## SrTiF6 (R-3m)
PET-MAD-S 1.6 (machine-learned potential) results
volume: 12.9 Å³/atom

## ZnSiO3 (R3c)
r²SCAN results
volume: 8.4 Å³/atom
observed: ZnSiO3 (C2/c): volume = 11.05 Å³/atom (diffraction)

## Ti2Au (#140)
PBEsol results
volume: 17.2 Å³/atom

## BaPdZnAl (#160)
HSE06 results
volume: 25.3 Å³/atom

## ordered Hg0.5Cd0.5Se0.5Te0.5 (#24)
PBEsol results
volume: 31.4 Å³/atom

## Rb2CdSnBr6 (#146)
r²SCAN results
volume: 35.3 Å³/atom

## SrAlF6 (Fm-3m), +2.4% biaxial strain in the (001) plane
r²SCAN results
volume: 19.4 Å³/atom

## TaWMo4 (Cmmm), -2% biaxial strain in the (010) plane
PET-OMat-S (machine-learned potential) results
volume: 15.8 Å³/atom